Calculated properties

La₂Ni₂I [C2] / r²SCAN / atomic volume: 26.3 A^3/atom
calcite-type LuBO₃ / r²SCAN / atomic volume: 11.3 A^3/atom [experimental value: volume 11.31 Å³/atom (diffraction)]
InGa₅S₈ [Cc] / r2SCAN+rVV10 / atomic volume: 22.7 A^3/atom
Nb₇N₈ [Fm3̄m] / r²SCAN / atomic volume: 11.1 A^3/atom
Cs₂Li₂HfO₄ [Cmce] / HSE / atomic volume: 19.6 A^3/atom
CaTa₂SbO₃N₃ [R3] / r²SCAN / atomic volume: 12.9 A^3/atom
Hf₂Zr₅Ti₂O₉ [P31m] / r2SCAN+U / atomic volume: 12.3 A^3/atom
Co21Ge2B6 [Fm-3m] / r²SCAN / atomic volume: 9.7 A^3/atom